{"formula": "LaGaO3 (lanthanum gallium oxide)", "sg": "P4/mbm", "measured": "LaGaO3 (Pnma): volume 11.78 Å³/atom (diffraction)", "xc": "DFT-r2SCAN", "mean atomic volume [Å³/atom]": 11.8}
{"formula": "MnLaFrTe3", "sg": "Cmcm", "xc": "r2SCAN+rVV10", "mean atomic volume [Å³/atom]": 39.7}
{"formula": "Al2Rh2CoMnTi2", "sg": "P-4m2", "xc": "DFT-r2SCAN", "mean atomic volume [Å³/atom]": 13.8}
{"formula": "CuFr2AsS4", "sg": "P-1", "xc": "r2SCAN+rVV10", "mean atomic volume [Å³/atom]": 28.8}
{"formula": "Bi2CuPtBa", "sg": "P2_1/m", "xc": "r2SCAN+rVV10", "mean atomic volume [Å³/atom]": 25.6}
{"formula": "MnMgRbTe3", "sg": "P2_1/m", "xc": "r2SCAN+rVV10", "mean atomic volume [Å³/atom]": 33.7}
{"formula": "V3Nb2Ag15S20", "sg": "P-42m", "xc": "r2SCAN+rVV10", "mean atomic volume [Å³/atom]": 26.3}
{"formula": "Cu2SiO3", "sg": "Cmc2_1", "xc": "DFT-r2SCAN", "mean atomic volume [Å³/atom]": 11.9}